Within r2SCAN meta-GGA, a freestanding sheet of GeSb$_2$S$_2$Te$_2$ [R3m, rhombohedral] (1 layer) (remark: doubtful) is found to have an electron affinity χ of 4.86 eV.

Within HSE06@PBE, Mg$_2$SnS$_3$(10$\bar{1}$0) [P$\bar{3}$m1, trigonal] (9.8 Å film) is found to have an electron affinity χ of 3.04 eV.

alpha-SnS(010) (6.0 Å film) was studied in DFT (PBE), where its avg. NN distance r$_{NN}$ equals 2.508 Å, its vertical distance between the film's topmost and bottommost nuclei equals 3.799 Å and its smallest interatomic separation equals 2.424 Å.

Neutral interstitial F ($\mathrm{F_{i}}$) in GeSiO$_4$ [P2$_1$, monoclinic] (24-atom cell) was studied in DFT (PBE), where its total magnetic moment per cell equals 1 μ_B and its highest spin magnetic moment among all atomic sites equals 0.509 μ_B.

Within DFT-LDA, P on the Si site ($\mathrm{P_{Si}}$) (next to 4 Si) in GeSi$_3$ [P$\bar{4}$m2, tetragonal] (1 in 24) (remark: doubtful: it includes the strain energy of another functional's geometry) is found to have a substitution energy E$_{sub}$ of 0.23 eV.

A neutral S-site vacancy ($\mathrm{V_{S}}$) (next to 1 Mg and 3 Zn) in MgCd$_2$ZnS$_4$ [P3m1, trigonal] (32-atom cell, from the pure elements) was studied in MACE-MPA-0+D3(BJ) (machine-learned potential), where its formation energy equals 4.19 eV.

Si substituting for Ga (site 2 of 2) in Ga3Al2As5 [Cm] (1 in 9) was studied in WC (remark: doubtful: it includes the strain energy of another functional's geometry), where its substitution energy E$_{sub}$ equals 1.43 eV.

A freestanding sheet of NbSSe [P6$_3$mc, hexagonal] (1 layer) was studied in MS2 (remark: doubtful), where its vacuum work function equals 5.96 eV.

The (010) surface of FeNiB [Ima2] (10.0 Å film) was studied in DFT (PBEsol), where its density of states within about 0.2 eV of the Fermi energy equals 0.756 states/eV per atom, its spin polarization near the Fermi level equals -48.73 % and its highest spin magnetic moment among all atomic sites equals 2.518 μ_B.

Al$_3$GaAs$_4$ [P$\bar{4}$3m, cubic] was studied in PW91, where its volume per atom equals 23.6 Å^3/atom.

Within DFT (PBE), CuZn(11$\bar{2}$0) [R$\bar{3}$m, rhombohedral] (7.9 Å film) (remark: doubtful: it includes the strain energy of another functional's geometry) is found to have a γ$_{surf}$ of 1.18 J/m².

Within r2SCAN meta-GGA, Cu$_3$AgO$_2$ [R$\bar{3}$m, rhombohedral] is found to have a calculated band gap of 0.93 eV.

B33 HfNi(001) [Cmcm, orthorhombic] (8.0 Å film) was studied in DFT (PBEsol), where its γ$_{surf}$ equals 2.25 J/m².

Mo on the In site ($\mathrm{Mo_{In}}$) (site 2 of 3) in In$_3$GaO$_6$ [R3, rhombohedral] (1 in 12) was studied in DFT (PBEsol) (remark: doubtful: the moment doesn't fit the electron count, so bands are partly filled on this k-mesh), where its calculated maximum gap around the Fermi energy equals 1.488 eV and its calculated HOMO-LUMO gap equals 0.000 eV.

PtNiGeSi [Pmn2$_1$, orthorhombic] was studied in DFT (PBE) (remark: doubtful: it includes the strain energy of another functional's geometry), where its heat of formation equals -0.39 eV atom⁻¹.

orthorhombic CuSe$_2$(100) (7.5 Å film) was studied in DFT (PBE), where its vacuum work function equals 4.95 eV.

CdPbSSe [R3m, rhombohedral] was studied in DFT (PBE), where its volume per atom equals 25.5 Å^3/atom.

Within HSEsol, a freestanding sheet of CrCl$_3$ is found to have a magnetic moment of 0.75 Bohr magnetons per atom.

Within DFT-LDA, Ge on the Ga site ($\mathrm{Ge_{Ga}}$) in GaAlS$_3$ [C2/m, monoclinic] (16.7% Ge) is found to have a calculated maximum gap around the Fermi energy of 0.812 eV and a calculated HOMO-LUMO gap of 0.000 eV.

A neutral Ta-site vacancy ($\mathrm{V_{Ta}}$) in TaWC [P3m1, trigonal] (27-atom cell) was studied in r2SCAN+SOC, where its density of states within about 0.4 eV of the Fermi energy equals 0.406 states/eV per atom.

Within DFT-LDA, Fe on the Zn site ($\mathrm{Fe_{Zn}}$) in wurtzite ZnSe (under +2% of biaxial strain in the (0001) plane, 25% Fe) is found to have a total magnetic moment per cell of 4 μ_B and a highest spin magnetic moment among all atomic sites of 3.577 μ_B.

alpha-cristobalite SiO$_2$ was studied in rigid-ion Morse (force field), where its volume per atom equals 13.3 Å^3/atom. In the lab, it shows a volume of 14.27 Å³/atom (diffraction).

A neutral S-site vacancy ($\mathrm{V_{S}}$) (6-fold site) in Ba$_3$SnS$_5$ [I4/mcm, tetragonal] (36-atom cell) was studied in PBEsol0, where its calculated maximum gap around the Fermi energy equals 3.566 eV and its calculated HOMO-LUMO gap equals 3.566 eV.

Within r2SCAN meta-GGA, a freestanding sheet of WMoTe$_4$ [Pmn2$_1$, orthorhombic] (2 layers) is found to have a vacuum work function of 4.53 eV.

Within DFT (PBEsol), the (11-20) surface of WC-type TaC [P-6m2] (6.0 Å film) is found to have a γ$_{surf}$ of 2.86 J/m². Measurements on TaC (phase not stated) find a mean surface energy of 1.29 J/m² (1373 K).

The (111) surface of In [Im-3m] (9.7 Å film) was studied in DFT (PBEsol), where its vacuum work function equals 4.02 eV. Experimentally, In (phase not stated) has a work function of 4.12 eV (polycrystal or average over low-index faces).

Within DFT (PBEsol), TiAgAl$_2$(110) [P4/mmm, tetragonal] (10.2 Å film) is found to have a calculated band gap of 0.00 eV.

Within r2SCAN meta-GGA, Fe$_2$Ni(100) [C2/m, monoclinic] (12.3 Å film) is found to have a density of states within about 0.2 eV of the Fermi energy of 0.685 states/eV per atom, a spin polarization near the Fermi level of -59.80 % and a highest spin magnetic moment among all atomic sites of 3.048 μ_B.

Within HSE06@PBE, CsICl$_2$(11$\bar{2}$0) [R$\bar{3}$m, rhombohedral] (6.0 Å film) is found to have an electron affinity χ of 3.35 eV.

Cl on the O site ($\mathrm{Cl_{O}}$) (4-fold site) in SrPbTi$_2$O$_6$ [P4mm, tetragonal] (16.7% Cl) was studied in DFT (PBEsol), where its calculated maximum gap around the Fermi energy equals 1.594 eV and its calculated HOMO-LUMO gap equals 0.000 eV. As measured, Pb0.5Sr0.5TiO3 (alloy) has an optical gap of 3.55 eV (film).

CsKRb2Zr2F12 [P3m1] was studied in r2SCAN meta-GGA, where its ΔE$_{mix}$ vs. P$\bar{3}$m1 CsRbZrF$_6$ and P$\bar{3}$m1 KRbZrF$_6$ equals 2.172 meV/atom.

A neutral Bi-site vacancy ($\mathrm{V_{Bi}}$) (next to 2 Se and 4 Te) in BiSbSeTe$_2$ [P1, triclinic] (30-atom cell, from the pure elements) was studied in r2SCAN+D3(BJ) (remark: doubtful: it includes the strain energy of another functional's geometry), where its formation energy equals 2.03 eV.